Calculated properties

Crystal; Symmetry; Case; Theory; Remark; Result; measured
Ba-Cu-Sn compound BaCuSn; P6₃/mmc, hexagonal; neutral tin self-interstitial (Snᵢ), 24-atom cell; rev-vdW-DF2; doubtful: a label or description may not fit the structure that was computed; density of states within about 0.4 eV of the Fermi energy 0.581 states/eV per atom; -
cesium sodium fluoride (CsNa₂F₃); Immm, orthorhombic; -; r²SCAN; doubtful; direction-averaged hole mass mh (harmonic mean) 2.539 m₀; -
Hf-Zr compound Hf₂Zr₇; P6̄2m, hexagonal; (101̄0) surface, 22.4 Å film; HSE; -; vacuum work function 4.27 eV; -
Al₃In₃N₄P₂; P1, triclinic; germanium-on-phosphorus substitution (Ge_P) (next to 4 Al), 1 in 4; rev-vdW-DF2; doubtful; "net magnetic moment of the simulation cell (spin only) 0.234 μ_B; maximum local spin moment 0.056 μ_B"; -
tantalum molybdenum carbide (Ta₄MoC₄); I4/m, tetragonal; (100) surface, 13.8 Å film; HSE; -; computed bandgap 0.00 eV; -
AsBa₂GePd₆; R3̄m, rhombohedral; (112̄0) surface, 13.3 Å film; HSE; -; density of states within about 0.2 eV of the Fermi energy 0.225 states/eV per atom; -
Ca-Ag compound CaAg; Pm3̄m, cubic; -; HISS; -; cell volume per atom 26.7 Å³ per atom; CaAg (Cmcm): volume 27.22 Å³/atom (diffraction)
lanthanum bismuth sulfide (La₂BiS); R3̄m, rhombohedral; -; DFT-LDA; -; "density of states within about 0.2 eV of the Fermi energy 0.522 states/eV per atom; avg. Fermi velocity vF 4.336 10⁵ m/s"; -
yttrium iron silicide (Y₂Fe₃Si); P6₃/mmc, hexagonal; titanium-on-yttrium substitution (Ti_Y), 1 in 12; GGA-PBEsol; doubtful; "lattice parameter along the a axis 5.068 Å; unit cell dimension c 8.097 Å; mean distance between the dopant and its 16 nearest neighbours 2.927 Å; volumetric strain based on volume per atom -1.661 %"; -
NiAl12; Im-3; (001) surface, 7.5 Å film; MGGAC; -; computed bandgap 0.00 eV; -
Sr3Ca4Zn; P4/mmm; (110) surface, 8.2 Å film; r²SCAN; -; density of states within about 0.2 eV of the Fermi energy 1.195 states/eV per atom; -
RuH; Fm-3m; (110) surface, 7.0 Å film; GGA-PBEsol; -; surface energy 2.68 J/m2; -